First-principles data

- LaAgGa (I4$_{1}$md): r2SCAN magnetic moment per atom 0.00 Bohr magnetons per atom
- Ra$_{2}$SrBr$_{6}$ (P$\bar{6}$2m): r2SCAN, of the electrons alone Δn 0.032, refraction index 1.865
- RbNaTe (P63/mmc): HSE06+D3 volume per atom 32.4 Å³ per atom
- Al2 Bi1 Te2 (P-3m1, no. 164): HSE06 calculated E$_{g}$ 0.23 eV
- TlAlO2 (R32): r2SCAN, averaged at 300 K direction-averaged hole mass 1.30 mₑ
- LaAlH$_{6}$ (R$\bar{3}$m), temperature: 300, doping: 19: a relaxation time of 10 fs in r2SCAN with spin-orbit coupling peak thermoelectric power factor (PF) for electrons at 300 K with a constant relaxation time of 10 fs 19.6 μW/(cm K²), power factor S²σ at optimal hole doping at 300 K for a relaxation time of 10 fs 16.6 μW/(cm K²)
- B$_{3}$PS$_{2}$ (R3m): r2SCAN+rVV10 hole effective mass in the heaviest direction 1.40 mₑ, vertical energy spacing from the valence band edge to the next band below 0.38 eV, minimum CB to CB+1 separation ΔE$_{min}$ around the CBM 0.69 eV, minimum splitting between the top two valence bands near the VBM 0.28 eV, limited conduction-band density-of-states mass 2.50 mₑ
- KNbO$_{3}$ (R$\bar{3}$): HSE06 formation enthalpy -2.45 eV per atom [experimental value: KNbO3 (orthorhombic perovskite, Amm2): formation enthalpy -1336 kJ/mol (powder, 298 K, oxide melt solution calorimetry with thermochemical cycle)]
- BaSrTh2N4 (P-6m2): a fit to the RPA's screening (on r2SCAN's bands) screening wavenumber 1.36 Å⁻¹
- KNaNb2O6 (R3): DD-RSH-CAM with spin-orbit coupling calculated bandgap difference (lowest direct − fundamental, DD-RSH-CAM) 0.00 eV
- Li$_{3}$Sn (Fm$\bar{3}$m): PBEsol volume per atom 17.2 Å³ per atom
- LuZn$_{3}$Ga (I4mm): r2SCAN volume per atom 17.2 Å³ per atom
- Sn2TeI2 (R-3m): HSE06 calculated lowest direct bandgap 1.24 eV
- LaBiMn2O6 (R3): r2SCAN absolute value of the spin polarization at E$_{F}$ 100 %, min(E$_{non}$-FM) − E$_{FM}$ 66.5 meV per magnetic atom
- Na5Sr4Nb7O24 (R3): HSE06 calculated lowest direct bandgap 4.33 eV
- HgPdF$_{4}$ (I4/mcm), temperature: 300: Boltzmann equation in PET-MAD, on a structure that the potential relaxed and DFT didn't relative coherence contribution to the lattice thermal conductivity at 300 K (BTE, machine-learned potential) 16 %, 4-phonon scattering normalised by total scattering for heat-transporting modes at 300 K (phonon Boltzmann equation, MLFF) 14 %, Λ$_{50}$ at 300 K (phonon BTE, MLIP) 11.2 nm
- heazlewoodite (Ni$_{3}$S$_{2}$): r2SCAN formation enthalpy -0.43 eV per atom [experimental value: formation enthalpy -51.6 kcal/mol (298 K)]
- Bi$_{2}$MoO$_{6}$ (Fmm2): HSE06 magnetic moment per atom 0.00 Bohr magnetons per atom
- AgAlTe2 (I-42d): HSE06 calculated lowest direct bandgap 2.07 eV [experimental value: band gap 2.27 eV (300 K, room-temperature measurement quoted from Tell et al.)]
- LiAu$_{3}$O$_{2}$ (Ibam): HSE06 calculated E$_{g}$ 1.34 eV
- IrO$_{2}$ (P4$_{2}$/mnm): PBEsol volume per atom 10.5 Å³ per atom [experimental value: volume 10.68 Å³/atom (diffraction)]
- CaSc2GaC (P4/mmm): r2SCAN formation enthalpy -0.44 eV per atom
- Fe3PtN (Pm-3m): phonons alone in PBEsol, with the spins held in order, at 300 K phonon-limited electrical resistivity at 300 K 23.37 micro-ohm cm, phonon-limited electron mean free path at 300 K 8.3 nm
- Be$_{2}$AlCN (R3m): r2SCAN ρ$_{calc}$ 2.85 g/cm^3, cohesive energy of the solid 5.48 eV per atom
- Sr2BeSb2 (Ibam): HSE06 with spin-orbit coupling where it matters conduction-band effective mass 0.69 mₑ
- Cs$_{2}$Ga$_{18}$Se$_{19}$ (P$\bar{6}$): r2SCAN+rVV10 (remark: without LO-TO splitting) highest optical phonon frequency at Γ 309 1/cm
- CeNF (F-43m): r2SCAN ρ$_{calc}$ 6.77 g/cm^3, energy above the lowest-energy combination of other phases 140 meV per atom, cohesive energy of the solid 5.92 eV per atom
- Sc$_{6}$CrO$_{12}$ (R$\bar{3}$): HSE06 calculated lowest direct bandgap 1.98 eV
- CsSbO$_{3}$ (P2$_{1}$/m), temperature: 300: Boltzmann equation in PET-OMAD, on a structure that the potential relaxed and DFT didn't relative coherence contribution to the lattice thermal conductivity at 300 K (BTE, machine-learned potential) 31 %, 4-phonon scattering normalised by total scattering for heat-transporting modes at 300 K (phonon Boltzmann equation, MLFF) 17 %, Λ$_{50}$ at 300 K (phonon BTE, MLIP) 3.0 nm
- gamma-TeO$_{2}$: r2SCAN r2SCAN high-frequency relative permittivity 4.41 [experimental value: TeO2 (alpha, tetragonal paratellurite, P41212): electronic permittivity 5.38 (single crystal, along c, 300 K, FT-IR reflectance)]
- BaGeO3 (P-1): r2SCAN+rVV10 ρ$_{calc}$ 5.06 g/cm^3, cohesive energy of the solid 5.50 eV per atom [experimental value: BaGeO3 (hexagonal): density 4.73 g/cm³]
- AgCu$_{3}$TiSe$_{4}$ (P$\bar{4}$3m): HSE06 calculated lowest direct bandgap 2.36 eV